Simulation summary

When SiGe7 (No. 38) (-1% uniaxial strain along [010]) is calculated with PET-MAD-S 1.6 (machine-learned potential), the lowest zone-center optical phonon frequency (negative if imaginary) is 59.32 1/cm. When ZrMoN2 (P-3m1) is calculated with MS2, the density of states within about 0.2 eV of the Fermi energy is 0.288 states/eV per atom and the Fermi velocity averaged over the Fermi surface is 3.713 10⁵ m/s. When Mg2CdZnO4 (P4mm) is calculated with PBEsol, the electron effective mass m* is 0.24 m_e. We ran PBE on rock-salt hafnium mononitride (No. 225) (+0.75% biaxial strain in the (001) plane) and found that its ρ is 13.43 g/cm^3, its nearest-neighbor distance averaged over all atoms is 2.268 angstrom, its shortest N–neighbor distance in the first coordination shell is 2.268 angstrom, its maximum first-shell N–neighbour separation r_max is 2.291 angstrom and its strain component in the direction normal to (001) is -0.280 %. As measured, unstrained HfN (cubic, Fm-3m) has a density of 13.9 g/cm³. We ran WC on PbTe (P63/mmc) and found that its mean atomic volume is 41.3 Å³ per atom. Experiment gives PbTe (Fm-3m) a volume of 33.60 Å³/atom (diffraction). When Co4GeSi3 (No. 4) (+3.6% uniaxial strain along [010], other dimensions held) is calculated with GFN1-xTB (tight binding), the strain energy is 11.52 meV per atom and the uniaxial stress (tension positive) is 7.761 GPa. When CaFe2O4-type CaCo2O4 (-1% uniaxial strain along [100]) is calculated with r2SCAN, the strain energy is 0.998 meV per atom and the uniaxial stress (tension positive) is -3.151 GPa. We ran PBEsol on Rb4PdPtC4 (No. 12) (+1.5% shear strain between [010] and [100]) and found that its nearest-neighbor distance averaged over all atoms is 2.150 angstrom, its shortest Rb–neighbor distance in the first coordination shell is 3.116 angstrom and its maximum first-shell Rb–neighbour separation r_max is 3.897 angstrom. We ran r2SCAN+rVV10 on stannous oxide (No. 225) and found that its formation energy is -0.86 eV atom⁻¹. Measurements on SnO (tetragonal, P4/nmm) find a formation enthalpy of -286 kJ/mol, or -1.48 eV/atom. We ran HSEsol on titanium orthosilicate (No. 65) and found that its calculated band gap is 2.63 eV. We ran HSE06 on lithium indate (No. 92) and found that its calculated band gap is 3.27 eV. When LiInO2 (tetragonal, I41/amd) is measured, the band gap is 4.0 eV (powder, UV-vis diffuse reflectance). When Nb2AsP (No. 8) (+1.6% uniaxial strain along [100]) is calculated with PBE, the mean atomic volume is 17.0 Å³ per atom. When beta-Ti3Au (+1.6% biaxial strain in the (001) plane) is calculated with r2SCAN, the ρ is 8.410 g/cm^3, the nearest-neighbor distance averaged over all atoms is 2.621 angstrom, the shortest Ti–neighbor distance in the first coordination shell is 2.517 angstrom, the maximum first-shell Ti–neighbour separation r_max is 3.155 angstrom and the strain component in the direction normal to (001) is -1.066 %. We ran r2SCAN on lithium lanthanum double tungstate (No. 82) (-2% biaxial strain in the (001) plane) and found that its calculated direct band gap is 4.467 eV. We ran SevenNet-0 (machine-learned potential) on CaMgFeH6 (No. 216) (+1.5% biaxial strain in the (110) plane) (remark: without LO-TO splitting) and found that its top zone-centre optical mode is 2010 1/cm. We ran PBE on orthorhombic tridymite (silicon dioxide) (No. 20) (+1.2% biaxial strain in the (001) plane) (remark: without LO-TO splitting) and found that its top zone-centre optical mode is 1221 1/cm. As measured, unstrained SiO2 (rutile (stishovite), P42/mnm) has a highest zone-centre phonon of 967 cm⁻¹ (Raman scattering).